| Formula | Symmetry | Case | Functional | Remark | Result | experimental value |
|---|---|---|---|---|---|---|
| Si<sub>3</sub>GeSn<sub>2</sub> | No. 44 | uniaxial strain ε = -1.6% along [001] | DFT-PBEsol | - | cell volume per atom 24.6 Å³ per atom | - |
| MnMgO<sub>2</sub> | No. 166 | - | DFT-PBE | not the ground state | unit cell dimension a 3.085 angstrom; cell parameter along the c axis 15.17 angstrom; density 4.432 g/cc; avg. NN distance r<sub>NN</sub> 2.163 angstrom | - |
| Ta10Ge3Si3 | Fmm2 | +2.4% uniaxial strain along [100] | DFT-PBE | - | average DOS within approximately ±0.4 eV of the Fermi level 0.381 states/eV per atom; elastic strain energy 7.572 meV/atom; uniaxial stress (tension positive) 6.412 GPa | - |
| KNbO3 | Pm-3m | - | DFT-PBE | - | E<sub>form</sub> -2.52 eV per atom | KNbO3 (orthorhombic perovskite, Amm2): formation enthalpy = -2.769 eV/atom (powder, 298 K, oxide melt solution calorimetry with thermochemical cycle) |
| Ba<sub>2</sub>OTe | No. 166 | (11-20) in-plane biaxial strain of +1.5%, no out-of-plane cell relaxation | HSE06@PBE | - | calculated direct band gap 2.345 eV | unstrained Ba2OTe (P4/nmm): optical gap = 3.0 eV (approximate value) |
| PdBi<sub>2</sub> | No. 139 | (001)-plane biaxial strain: +1.2% | PBE+D3(BJ) | - | minimum optical phonon frequency ω<sub>min</sub> at the Γ point (imaginary modes negative) 43.92 1/cm | - |
| ZrSi<sub>2</sub>CGe<sub>2</sub> | No. 8 | - | DFT-r2SCAN | doubtful | average DOS within approximately ±0.2 eV of the Fermi level 0.288 states/eV per atom | - |
| ordered Cd<sub>0.2</sub>Zn<sub>0.8</sub>S<sub>0.8</sub>Te<sub>0.2</sub> | No. 160 | (0001)-plane biaxial strain: -1% | DFT-PBE | - | elastic strain energy 1.930 meV/atom; mean in-plane normal stress in the tension-positive convention -1.167 GPa | - |
| Zr<sub>2</sub>HfN<sub>3</sub> | No. 187 | - | DFT-PBE | - | average DOS within approximately ±0.4 eV of the Fermi level 0.254 states/eV per atom | - |
| Sn<sub>2</sub>Co<sub>3</sub>Mn<sub>3</sub> | No. 38 | - | DFT-PBEsol | - | magnetic moment per atom 1.41 μB/atom | - |
| polar orthorhombic hafnium(IV) oxide | No. 29 | (001)-plane biaxial strain: -1.2% | PET-OMAD-S (machine-learned potential) | - | elastic strain energy 4.779 meV/atom; mean in-plane normal stress in the tension-positive convention -5.929 GPa | - |
| NbZrHf<sub>2</sub>O<sub>8</sub> | No. 115 | (110)-plane biaxial strain: +0.5% | DFT-PBEsol | - | ε<sub>⊥</sub> (normal to the (110) plane) -0.247 % | - |
| NiCoRu<sub>2</sub> | No. 156 | - | PET-OMat-S (machine-learned potential) | without LO-TO splitting | highest-frequency Γ mode without LO–TO splitting 270 1/cm | - |
| carborundum | No. 194 | - | DFT-PBE | - | average DOS within approximately ±0.2 eV of the Fermi level 0.118 states/eV per atom | - |
| LaSiGeTaO<sub>8</sub> | No. 119 | (100)-plane biaxial strain: +0.75% | HSE06@PBE | - | calculated energy gap 4.89 eV | - |
| MoZrTi<sub>2</sub>C<sub>4</sub> | No. 12 | - | MACE-MPA-0 (machine-learned potential) | - | cell volume per atom 11.0 Å³ per atom | - |
| Au<sub>2</sub>H<sub>2</sub>PCl | No. 6 | - | PBEsol+D3(BJ) | doubtful: it includes the strain energy of another functional's geometry | E<sub>form</sub> 0.14 eV per atom | - |
| Co<sub>2</sub>Fe<sub>2</sub>N | No. 123 | (001)-plane biaxial strain: +1.6% | DFT (LDA) | - | average DOS within approximately ±0.2 eV of the Fermi level 1.045 states/eV per atom; electron spin polarization in an energy window around E<sub>F</sub> -27.07 %; maximum spin magnetic moment on a single atom 2.267 μ_B | - |
| CdAg<sub>3</sub> | No. 194 | - | TPSS | doubtful | average DOS within approximately ±0.2 eV of the Fermi level 0.217 states/eV per atom | - |
| w-boron nitride | No. 186 | (10-10) in-plane biaxial strain of +1.5%, no out-of-plane cell relaxation | GW (G0W0@PBE) | - | calculated direct band gap 10.03 eV | BN (hexagonal (layered), P63/mmc): smallest direct gap = 6.42 eV (film, 300 K, photocurrent excitation spectroscopy) |
| TiSiN<sub>2</sub>O | No. 4 | (001)-plane biaxial strain: +4.5% | DFT-PBE | - | calculated direct band gap 2.327 eV | - |
| alpha-molybdenum diboride | No. 191 | - | DFT (LDA) | doubtful: differences from other cells or methods may come from unequal k-meshes, smearings or other settings; without LO-TO splitting | highest-frequency Γ mode without LO–TO splitting 857 1/cm | - |
| MnVAsPb | No. 156 | - | DFT-PBEsol | - | calculated energy gap 0.00 eV | - |
| DyLiSe<sub>2</sub> | No. 166 | - | DFT-HSE06 | - | magnetic moment per atom 1.25 μB/atom | - |